First-principles data

Within GGA-PBEsol, Fe₂RhCo (Fm3̄m) is found to have a V/N of 12.1 Å3/atom.
Rh (Fm-3m) was studied in GGA-PBE, where its V/N equals 14.0 Å3/atom. Experimentally, Rh (Fm-3m) has a volume of 13.75 Å³/atom (diffraction).
Within r²SCAN, YLaTaNbO₈ (P2) is found to have a V/N of 13.0 Å3/atom.
Sm₂Fe₁₄Ga₃C₂ (C2/m) was studied in GGA-PBE, where its V/N equals 13.0 Å3/atom.
Within optB88-vdW, InNbS4 (P-6m2) (+2% uniaxial strain along [11-20]) is found to have a V/N of 21.5 Å3/atom.
Within MACE-MPA-0 (machine-learned potential), Pb₃HfZr₂O₉ (Cmmm) is found to have a V/N of 14.8 Å3/atom.
Si₃Ge₂Sn (P3m1) ((0001) biaxial strain, ε = +1%) was studied in r²SCAN, where its V/N equals 23.6 Å3/atom.
Within PET-OMAD-S (machine-learned potential), Cd₃STe₂ (Cm) ((001) biaxial strain, ε = -1.2%) is found to have a V/N of 30.4 Å3/atom.
Within SevenNet-l3i5 (machine-learned potential), NdFeNi₄ (P6̄m2) (under 12 GPa) is found to have a V/N of 13.3 Å3/atom.
YScGaN3 (Imm2) (at 5 GPa) was studied in GGA-PBEsol, where its V/N equals 11.5 Å3/atom.
Within GFN1-xTB (tight binding), ZrSi₂N₄ (Pm) is found to have a V/N of 12.9 Å3/atom.
tungsten trioxide (Pm3̄m) ((110) biaxial strain, ε = +1.6%) was studied in DFT-LDA (remark: doubtful), where its V/N equals 13.6 Å3/atom. Experimentally, unstrained WO3 (P21/c) has a volume of 13.24 Å³/atom (diffraction).
Within GGA-PBE, Ba₂BiNbO₆ (P4/mmm) (under 6 GPa) is found to have a V/N of 15.5 Å3/atom.
Within GGA-PBEsol, stannite Cu₂HgGeS₄ (I4̄2m) ((001) biaxial strain, ε = +0.75%) is found to have a V/N of 19.6 Å3/atom. Experiment gives unstrained Cu2HgGeS4 (I-42m) a volume of 19.84 Å³/atom (diffraction).
SnGeTe₄ (Cmc2₁) was studied in r²SCAN+rVV10, where its V/N equals 31.7 Å3/atom.
Within rev-vdW-DF2, GeZnO₂ (P4/nmm) is found to have a V/N of 15.0 Å3/atom.
VNi3Si8 (Cmmm) was studied in PET-OMat-S (machine-learned potential), where its V/N equals 13.8 Å3/atom.
InGa₂AlO₆ (R3) ([0001] axis strained uniaxially by +1%) was studied in GGA-PBE, where its V/N equals 10.5 Å3/atom.
Within PET-OMAD-S (machine-learned potential), CaSnNP (R3m) is found to have a V/N of 17.1 Å3/atom.
GeSi₂ (C2/m) was studied in DFT-LDA, where its V/N equals 20.2 Å3/atom.
Tl2SrPbI6 (C2/m) (-1.5% biaxial strain in the (001) plane) was studied in r²SCAN, where its V/N equals 42.3 Å3/atom.
Within DFT-LDA, Sc₃Ga₃WO₁₂ (R3) is found to have a V/N of 10.5 Å3/atom.
Within r²SCAN, Y₂ScAlN₄ (P2/m) (under 6 GPa) is found to have a V/N of 11.9 Å3/atom.
ceria (CeO2) (Fm-3m) (-1% uniaxial strain along [110]) was studied in GGA-PBE, where its V/N equals 13.6 Å3/atom. When unstrained CeO2 (Fm-3m) is measured, the volume is 13.19 Å³/atom (295 K, diffraction).